DFT results

Q: What does rigid-ion Morse (force field) give for rutile tin dioxide (P42/mnm)?
A: The V/N is 12 Å³ per atom.
In the lab, SnO2 (P42/mnm) shows a volume of 11.91 Å³/atom (diffraction).

Q: What does PET-MAD-S 1.6+D3(BJ) (machine-learned potential) give for orthorhombic In3GaP2Sb2 (Amm2)?
A: The V/N is 28 Å³ per atom.

Q: What does r2SCAN meta-GGA give for HfPdCu (P4/mmm)?
A: The V/N is 16 Å³ per atom.

Task: estimate the r2SCAN meta-GGA result for monoclinic Co3RuAg6Cu6 (Pm) (remark: doubtful).
Answer: V/N 14 Å³ per atom

Task: estimate the PET-OMAD-S (machine-learned potential) result for tetragonal HfWO4 (I41md).
Answer: V/N 12 Å³ per atom

Q: What does r2SCAN+D3(BJ)+SOC give for monoclinic Bi3SbS2Se4 (Pm)?
A: The V/N is 28 Å³ per atom.

Task: estimate the DFT (PBEsol) result for tetragonal CrRh6Pd (P4/mmm).
Answer: V/N 13 Å³ per atom

Task: estimate the PET-MAD-S 1.6 (machine-learned potential) result for Ta4CdC2P (Amm2).
Answer: V/N 15 Å³ per atom

Q: What does r2SCAN meta-GGA give for orthorhombic Y3ScPd8Cu4 (Immm)?
A: The V/N is 17 Å³ per atom.

Task: estimate the r2SCAN meta-GGA result for tetragonal MgZn2SnSe4 (I-42m).
Answer: V/N 27 Å³ per atom

Task: estimate the DFT-LDA result for monoclinic MgSn2O3 (C2/m).
Answer: V/N 16 Å³ per atom

Q: What does r2SCAN+rVV10 give for monoclinic Y2IrNi (P21/m)?
A: The V/N is 21 Å³ per atom.